First-principles data

SnGeO4(100) (Pmn21, no. 31), 7.7 Å thin film
functional: HSE06@PBE
calculated min. direct gap: 1.921 eV

InGa2P3(010) (Imm2, no. 44), 5.9 Å thin film
functional: PBEsol
E_vac − E_CBM: 5.20 eV

Ga2TeS, sheet
functional: HSE03
remark: doubtful
ionisation energy: 5.86 eV

SrEuSi2Ge2 (Imm2, no. 44)
functional: r2SCAN
remark: doubtful
near-Fermi-level density of states (DOS, window half-width ≈ 0.4 eV): 0.953 states/eV per atom

LaCuOS(11-20) (P-6m2, no. 187), 4.0 Å thin film
functional: PBE
ionisation energy: 3.86 eV

WMoS2Se2 (Cm, no. 8), freestanding sheet, 1 ML
functional: PBE+D3(BJ)
calculated bandgap: 1.53 eV
observed: WMoS2Se2 (alloy, P63/mmc): optical gap = 1.74 eV (nanostructure, UV-Vis absorbance)

Ti3CN2 (P-3m1, no. 164), neutral vacant nitrogen site, supercell of 24 atoms
functional: PBE
near-Fermi-level density of states (DOS, window half-width ≈ 0.4 eV): 0.376 states/eV per atom

Sc5Al2N7 (C2/m, no. 12), neutral vacant nitrogen site (site 2 of 4), 42 atoms per supercell, pure elements as reference
functional: vdW-DF-cx
remark: doubtful: it includes the strain energy of another functional's geometry
defect formation energy: 4.08 eV

Sn2Ge3Si3 (P3m1), Ga substituting for Ge (site 3 of 3), 1 in 12
functional: LDA
remark: doubtful: it includes the strain energy of another functional's geometry
substitution energy: 0.06 eV

diamond cubic Si (Fd-3m), (110) surface, 3.8 Å film, hydrogen-capped
functional: SCAN
ionisation energy: 5.31 eV

ZrHfO4 (Pc, no. 7)
functional: r2SCAN
mean nearest-neighbour (NN) distance of hafnium for a coordination number of 5: 2.101 angstrom

α-WO3 (P4/ncc, no. 130), nitrogen on the oxygen site (next to 1 W), 8.33% N doping
functional: PBEsol
calculated largest spacing between adjacent energy levels near the Fermi level: 0.314 eV
calculated ε(lowest unoccupied) − ε(highest occupied): 0.000 eV
observed: undoped WO3 (P21/c): band gap = 2.76 eV

TiNb2MoN4 (P2/m, no. 10), neutral niobium-on-titanium antisite defect, 32 atoms per supercell, pure elements as reference
functional: SevenNet-0 (machine-learned potential)
defect formation energy: 1.64 eV

LuInAsCl, neutral indium-on-lutetium antisite defect in a sheet, supercell of 36 atoms
functional: HSE06+D4
ionisation energy: 5.30 eV

α-SnS (Pnma, no. 62)
functional: optB88-vdW
remark: doubtful: it includes the strain energy of another functional's geometry
heat of formation: -0.63 eV per atom
observed: formation enthalpy = -110 kJ/mol, or -0.57 eV/atom (298 K, thermochemical tables)

KInTe2(101) (I4/mcm, no. 140), 5.5 Å thin film
functional: PBE
ionisation energy: 4.21 eV